DFT results

compound	symmetry	system	expt.	theory	remark	result
V₂TaMoO₈	Cmmm, orthorhombic	-	-	BLYP	-	net spin moment 0.4 Bohr magnetons per atom
HfV	P6̄m2, hexagonal	at 5 GPa	-	AM05	-	density of states within about 0.2 eV of the Fermi energy 1.422 states/eV per atom; mean Fermi velocity ⟨v_F⟩ 2.391 10⁵ m/s; spin polarisation near the Fermi level 36.23 %; largest on-site spin moment 0.859 μ_B
L12 Ni₃Pd	Pm3̄m, cubic	-	-	PBE	-	atomic volume 12 Å^3/atom
TaV3O8	Cmmm	-	-	SevenNet-l3i5 (machine-learned potential)	without LO-TO splitting	top zone-centre optical mode 805 cm-1
CuGeSeTe	P4/mmm, tetragonal	-	-	WC	-	density of states within about 0.2 eV of the Fermi energy 0.478 states/eV per atom; mean Fermi velocity ⟨v_F⟩ 6.080 10⁵ m/s
B2 cobalt aluminide	Pm3̄m, cubic	lattice parameters set to CoFe values	unstrained CoAl (Pm-3m): Debye temperature 630 K (calorimetric, adiabatic low-temperature calorimetry)	PBEsol	-	elastic modulus C44 163.8 GPa; largest on-site spin moment 0.000 μ_B; polycrystalline transverse sound velocity 4.551 km s⁻¹; elastic Debye temperature θ_D 676.5 K
W₃Ag	P2/m, monoclinic	+2% (010) biaxial strain	-	PBE	-	atomic volume 17 Å^3/atom
monoclinic zirconium oxide	P2₁/c, monoclinic	under biaxial strain of +2% in the (001) plane, other dimensions fixed	-	rigid-ion Morse (force field)	-	strain energy per atom 18.51 meV atom⁻¹; mean in-plane stress (negative in compression) 12.02 GPa
PbNdV2O5	P4/mmm	-	-	PET-OMat-S (machine-learned potential)	-	incompressibility 115 GPa
MoW2N3	P-62c	+2% biaxial strain in the (11-20) plane, other dimensions held	-	PBEsol	doubtful	strain energy per atom 17.14 meV atom⁻¹
CdZnSeTe	Pmm2	-2% biaxial strain in the (001) plane	-	LDA	without LO-TO splitting	top zone-centre optical mode 199 cm-1
LaVZn₂	P4/mmm, tetragonal	-	-	RPBE	not the ground state	mean Fermi velocity ⟨v_F⟩ 2.422 10⁵ m/s; spin polarisation near the Fermi level -1.76 %; largest on-site spin moment 1.639 μ_B